zinc-blende GaN (F-43m) by DFT (LDA) → V/N 11.2 Å3/atom [experiment: GaN (P63mc): volume 11.52 Å³/atom (diffraction)]
CeAu4Si2 (Cmmm, orthorhombic), -3% biaxial strain in the (100) plane by DFT-PBE → V/N 18.5 Å3/atom
HfMoCo2Si2 (Pmc2_1, orthorhombic) by PET-MAD-S 1.6 (machine-learned potential) → V/N 13.2 Å3/atom
cubic aluminium nitride (F-43m, cubic), +0.75% uniaxial strain along [111] by MEAM (force field) → V/N 10.4 Å3/atom [experiment: unstrained AlN (P63mc): volume 10.43 Å³/atom (diffraction)]
rock-salt indium monoarsenide (Fm-3m, cubic), -1.6% uniaxial strain along [110] by PET-MAD-S 1.6 (machine-learned potential) → V/N 22.9 Å3/atom [experiment: unstrained InAs (F-43m): volume 27.79 Å³/atom (diffraction)]
Fe2CoNi2 (R-3m) by MACE-MPA-0 (machine-learned potential) → V/N 11.4 Å3/atom
Pb6S5Se (P2/m) by SevenNet-0 (machine-learned potential) → V/N 27.6 Å3/atom
Zr2HfN3 (Immm, orthorhombic) by SevenNet-l3i5 (machine-learned potential) → V/N 12.1 Å3/atom
Fe3NiAs4 (Pm) by DFT-PBEsol → V/N 13.1 Å3/atom
magnesium metaniobate (MgNb2O6) (P2_12_12, orthorhombic) by DFT-PBEsol → V/N 11.3 Å3/atom [experiment: MgNb2O6 (Pbcn): volume 11.31 Å³/atom (diffraction)]
HMnO2 (P2_1/c, monoclinic), -1.5% uniaxial strain along [100] by PET-OMat-S (machine-learned potential) → V/N 8.9 Å3/atom [experiment: unstrained HMnO2 (Pnma): volume 8.72 Å³/atom (diffraction)]
Li2Pt5Zn5 (Cmm2, orthorhombic), -0.5% biaxial strain in the (001) plane by PET-MAD-S 1.6 (machine-learned potential) → V/N 16.6 Å3/atom
ordered AlP0.5As0.25Sb0.25 (Pmm2, orthorhombic), +1.5% uniaxial strain along [001] by DFT-PBE → V/N 23.8 Å3/atom
CuBiO2 (R-3m) by MACE-MPA-0 (machine-learned potential) → V/N 13.7 Å3/atom
CuGaSSe (Pmm2, orthorhombic), +2% biaxial strain in the (001) plane by DFT-PBE → V/N 21.4 Å3/atom
ordered Sn0.5Ge0.25Si0.25O2 (C2, monoclinic) by DFT-PBEsol → V/N 15.8 Å3/atom
In4SbAs2P (P-42m), -3% biaxial strain in the (110) plane by SevenNet-0 (machine-learned potential) → V/N 29.6 Å3/atom
Ag5Al3 (C2, monoclinic) by DFT (LDA) → V/N 15.6 Å3/atom
cubic K2SnBr6 (Fm-3m) by PET-MAD-S 1.6 (machine-learned potential) → V/N 33.1 Å3/atom
ordered AlP0.25Sb0.25As0.5 (I-4, tetragonal) by MACE-MPA-0 (machine-learned potential) → V/N 23.9 Å3/atom
BaPbTiSnO6 (P42/mmc), -1.6% uniaxial strain along [001] by DFT-PBE → V/N 13.4 Å3/atom
TaMo3As4 (P-6m2, hexagonal) by optB88-vdW → V/N 17.1 Å3/atom
manganese monoselenide (MnSe) (Cmc2_1, orthorhombic), +2% uniaxial strain along [010] by MACE-MPA-0+D3(BJ) (machine-learned potential) → V/N 25.5 Å3/atom [experiment: unstrained MnSe (P63mc): volume 24.70 Å³/atom (diffraction)]
ordered GaP0.5As0.25Sb0.25 (Amm2, orthorhombic), -3% uniaxial strain along [100] by SevenNet-0 (machine-learned potential) → V/N 23.0 Å3/atom